Computed values

Q: What does DFT-LDA give for Sr7Bi3O2 in I4/mmm?
A: The volume per atom is 28.3 Å³/atom.

Q: What does DFT (PBEsol) give for cerium fluorosulfide in P4/nmm?
A: The total magnetic moment per atom is 0.30 μB/atom.

Q: What does DFT (PBEsol) give for Sc4CoCu3 in P4/mmm (biaxially strained by -3.6% in the (001) plane, cell otherwise fixed)?
A: The calculated bandgap energy is 0.00 eV.

Task: estimate the DFT (PBEsol) result for Li2HgSiS3Se in P1.
Answer: volume per atom 21.4 Å³/atom

Task: estimate the RPA@r²SCAN result for Zr5Zn2Al in I4/mmm.
Answer: formation energy per atom -0.27 eV atom⁻¹

Task: estimate the r2SCAN meta-GGA result for PbZrN2 in R-3m (same cell size and shape as CaZrN2).
Answer: calculated bandgap energy 0.32 eV

Task: estimate the HSE06 hybrid DFT result for FeCo3Pd in P21/m.
Answer: near-Fermi-level density of states (DOS, window half-width ≈ 0.2 eV) 0.267 states/eV per atom, DOS spin polarization near EF -28.19 % and highest spin magnetic moment among all atomic sites 3.420 μ_B

Q: What does HSE06 hybrid DFT give for Ca4FeNi2C5 in C2/m (-1.5% biaxial strain in the (001) plane) (remark: not the ground state; doubtful: the run may have ended in a false, metastable or unconverged electronic or spin state)?
A: The total magnetic moment per atom is 0.24 μB/atom.

Task: estimate the HSE06 hybrid DFT result for body-centered cubic aluminum.
Answer: calculated bandgap energy 0.00 eV
Experimentally, Al (phase not stated) has a band gap of 0 eV (a metal, no gap).

Task: estimate the DFT (PBEsol) result for TiRh4Zn2Ge in I4mm.
Answer: formation energy per atom -0.68 eV atom⁻¹

Q: What does DFT (PBEsol) give for MoRh2Al3 in P4/mmm?
A: The formation energy per atom is -0.72 eV atom⁻¹.

Q: What does HSE06 hybrid DFT give for Sr3VN3 in Cmcm?
A: The calculated bandgap energy is 1.80 eV.

Task: estimate the optB88-vdW result for sulvanite Cu3NbS4 in P-43m.
Answer: hole effective mass (harmonic mean over directions) 0.774 mₑ

Q: What does DFT (PBEsol) give for cubic perovskite BaNbO3 (biaxially strained by +0.5% in the (111) plane)?
A: The volume per atom is 13.6 Å³/atom.
As measured, unstrained BaNbO3 (Pm-3m) has a volume of 13.18 Å³/atom (diffraction).

Task: estimate the PBEsol+D3 result for Mg3Cd3S4Se2 in P3m1 (-1.5% biaxial strain in the (0001) plane).
Answer: hole effective mass (harmonic mean over directions) 0.462 mₑ

Q: What does DFT (PBEsol) give for NbMo2Pt2Ge6 in Cm?
A: The near-Fermi-level density of states (DOS, window half-width ≈ 0.4 eV) is 0.546 states/eV per atom.

Q: What does HSE06 hybrid DFT give for HfPtCuIn in F-43m?
A: The near-Fermi-level density of states (DOS, window half-width ≈ 0.2 eV) is 0.222 states/eV per atom and the average electron speed at the Fermi level is 5.723 10⁵ m/s.

Task: estimate the vdW-DF2 result for Cs3CrO8 in I-42m.
Answer: volume per atom 19.4 Å³/atom

Q: What does r2SCAN meta-GGA give for Pb4SrTe5 in R-3m (biaxially strained by -1.6% in the (0001) plane)?
A: The a is 4.575 Å, the unit-cell edge length c is 57.93 Å, the theoretical density is 7.373 g/cm³, the average nearest-neighbour interatomic distance is 3.266 Å, the min. Sr–1NN distance is 3.318 Å and the largest Sr–ligand distance in the first coordination shell is 3.318 Å.

Task: estimate the GFN1-xTB (tight binding) result for Pd2Cu13 in P-1 (+3% biaxial strain in the (001) plane).
Answer: volume per atom 14.2 Å³/atom

Q: What does DFT (PBEsol) give for Hf3NbRh12 in Im-3m (at 2 GPa)?
A: The near-Fermi-level density of states (DOS, window half-width ≈ 0.4 eV) is 0.815 states/eV per atom.

Task: estimate the r2SCAN meta-GGA result for HgSc4As4Se in R3m.
Answer: volume per atom 28.6 Å³/atom

Q: What does RS-DDH give for RbKZnTe in F-43m?
A: The calculated smallest valence-to-conduction band gap at the same k-point is 2.469 eV.

Q: What does DFT (PBEsol) give for Gd3HfO in P-4m2?
A: The formation energy per atom is -1.11 eV atom⁻¹.

Q: What does HSE06 hybrid DFT give for sodium hexafluoroaluminate in I4/mmm (at 20 GPa)?
A: The calculated smallest valence-to-conduction band gap at the same k-point is 8.093 eV.

Q: What does MACE-MPA-0 (machine-learned potential) give for MgZnNa4Si2Se8 in Amm2?
A: The volume per atom is 27.7 Å³/atom.

Task: estimate the r2SCAN meta-GGA result for La2Ta2C3 in C2/m.
Answer: average distance from the Ta site to its 4 nearest neighbors 2.151 Å

Q: What does HSE06 hybrid DFT give for NaLi2AcP2 in P-3m1 (-0.8% uniaxial strain along [0001])?
A: The calculated bandgap energy is 1.48 eV.

Task: estimate the optPBE-vdW result for PbAs in P63/mmc.
Answer: volume per atom 28.2 Å³/atom

Task: estimate the DFT (PBEsol) result for Ta2MnCuPt12 in I4/mmm (biaxially strained by -1% in the (001) plane).
Answer: lattice strain Δd/d0 of the (001) planes 1.167 %

Task: estimate the v2-sregTM result for Ti2Sn in P63/mmc (sheared by +1.2% between the [1-100] and [0001] axes) (remark: doubtful: the average over energy may be far from the value at the Fermi level itself, and can even change the other way).
Answer: near-Fermi-level density of states (DOS, window half-width ≈ 0.2 eV) 0.558 states/eV per atom

Task: estimate the DFT (PBEsol) result for Li2NbVS4 in P-6m2 (on the lattice of Li2NbVSe4).
Answer: G_VRH 37.07 GPa, isotropic Young's modulus in the Voigt–Reuss–Hill (VRH) scheme 86.49 GPa, elastic constant C11 130.3 GPa, elastic constant C12 25.03 GPa, elastic constant C13 3.97 GPa and elastic constant C33 79.82 GPa